compound	symmetry	system	theory	remark	result	experimental value
ordered Ge0.5Si0.5O2	Cmmm	applied [010]–[100] shear of +3%	PBE	without LO-TO splitting	highest-frequency Γ mode without LO–TO splitting 844 cm-1	-
SiO2 (silicon dioxide)	P6422	-2.4% (0001) biaxial strain, out-of-plane dimension fixed	HSE06+D3(BJ)	-	computed minimum direct energy gap 7.760 eV	unstrained SiO2 (P42/mnm): optical gap = 8.75 eV (single crystal, 290 K, optical absorption threshold)
ordered Sn0.5Ge0.5O2	P321	P = 2 GPa	PBE0@PBE	-	computed VBM–CBM gap 4.66 eV	-
BaSrMnO4	Pna21	-	PBE+U	-	maximum spin magnetic moment on a single atom 2.900 μ_B	-
Cu (copper)	-	-0.8% [110] uniaxial strain	LDA	-	electronic DOS in a window of about ±0.2 eV centered on the Fermi energy 0.298 states/eV per atom; Fermi-surface average of v_F 10.87 10⁵ m/s	-
HfGeN2	P4/mmm	-	RPBE	-	formation energy from the elements -0.33 eV atom⁻¹	-
Al5InN6	P3m1	P = 15 GPa	PBEsol	-	computed minimum direct energy gap 1.524 eV	-
AlAgCoAs	Pm	-	PBE	-	electronic DOS in a window of about ±0.2 eV centered on the Fermi energy 0.581 states/eV per atom	-